Task: estimate the HSE06 result for Y2Ni2Al (Immm).
Answer: cell volume per atom 18.7 Å3/atom

Q: What does SevenNet-0 (machine-learned potential) give for Ag2FeBr4 (Cmmm)?
A: The cell volume per atom is 27.4 Å3/atom.

Task: estimate the r²SCAN+rVV10 result for Hg3Zn5S5Se3 (P3m1) (-2.4% biaxial strain in the (0001) plane).
Answer: cell volume per atom 22.0 Å3/atom

Task: estimate the PET-OMat-S (machine-learned potential) result for Ni2VSi3 (P-4m2).
Answer: cell volume per atom 13.5 Å3/atom

Task: estimate the PBEsol result for Pd9InSb2 (P-3m1).
Answer: cell volume per atom 15.7 Å3/atom

Q: What does LDA give for Hg3MgSSe3 (Pm)?
A: The cell volume per atom is 26.6 Å3/atom.

Task: estimate the LDA result for Sc2PO (R-3m).
Answer: cell volume per atom 13.8 Å3/atom

Q: What does PBEsol give for Pt3Cu (I4/mmm)?
A: The cell volume per atom is 14.2 Å3/atom.

Q: What does GFN1-xTB (tight binding) give for wurtzite gallium arsenide (P6_3mc) ((11-20)-plane biaxial strain: -0.5%)?
A: The cell volume per atom is 23.9 Å3/atom.
As measured, unstrained GaAs (F-43m) has a volume of 22.59 Å³/atom (diffraction).

Task: estimate the r2SCAN result for ScAsSe3 (P2_1/m).
Answer: cell volume per atom 24.9 Å3/atom

Task: estimate the EAM (force field) result for MgPd5 (Cmmm).
Answer: cell volume per atom 15.6 Å3/atom

Task: estimate the PET-OMat-S (machine-learned potential) result for SrRhNiGa2 (I-4m2).
Answer: cell volume per atom 19.1 Å3/atom

Task: estimate the HSE06 result for MgCdHg2S4 (Pm).
Answer: cell volume per atom 25.0 Å3/atom

Task: estimate the r²SCAN50 result for SiGe3 (R3m) ((0001)-plane biaxial strain: +1.5%).
Answer: cell volume per atom 21.9 Å3/atom

Task: estimate the MACE-MPA-0 (machine-learned potential) result for RhIr (P-3m1).
Answer: cell volume per atom 14.3 Å3/atom

Task: estimate the SevenNet-l3i5 (machine-learned potential) result for AlB2-type NbB2 (P6/mmm).
Answer: cell volume per atom 9.4 Å3/atom